First-principles data

MnVB3 (Cmcm, No. 63) by r2SCAN → volume 8 Å³/atom
Sr8Hg8OS15 (P1) by HSEsol → volume 27 Å³/atom
α-PbO by r2SCAN+rVV10 → volume 20 Å³/atom; vs experimental value: volume 19.83 Å³/atom (295 K, diffraction)
Zn3CdSr2 (Cm, No. 8) by r2SCAN → volume 25 Å³/atom
InCu2BSe4 (I-42m, No. 121) by r2SCAN → volume 20 Å³/atom
LaRbSe2 (R-3m, No. 166) by r2SCAN+rVV10 → volume 34 Å³/atom; vs experimental value: volume 33.60 Å³/atom (153 K, diffraction)
Sr3ScB3O9 (R-3, No. 148) by r2SCAN → volume 12 Å³/atom; vs experimental value: volume 12.20 Å³/atom (diffraction)
Cr3C2 (Pnma, No. 62) by PBEsol → volume 8 Å³/atom; vs experimental value: volume 8.98 Å³/atom (diffraction)
La2Ba2Se5 (Cmcm, No. 63) by r2SCAN+rVV10 → volume 34 Å³/atom
CuAl2-type In2Ag by r2SCAN → volume 22 Å³/atom; vs experimental value: volume 22.17 Å³/atom (diffraction)
ZnCa2TeS2 (Cmc21, No. 36) by HSE06 → volume 30 Å³/atom
CaSb4Te7 (P-3m1, No. 164) by r2SCAN+rVV10 → volume 33 Å³/atom
V3Sr2O9 (Cc, No. 9) by r2SCAN+U+rVV10 → volume 13 Å³/atom
Hf3MgN (Cmcm, No. 63) by r2SCAN → volume 18 Å³/atom
La2InTe (Cmcm) by r2SCAN → volume 34 Å³/atom
Mg2SeS (P-4m2, No. 115) by r2SCAN → volume 24 Å³/atom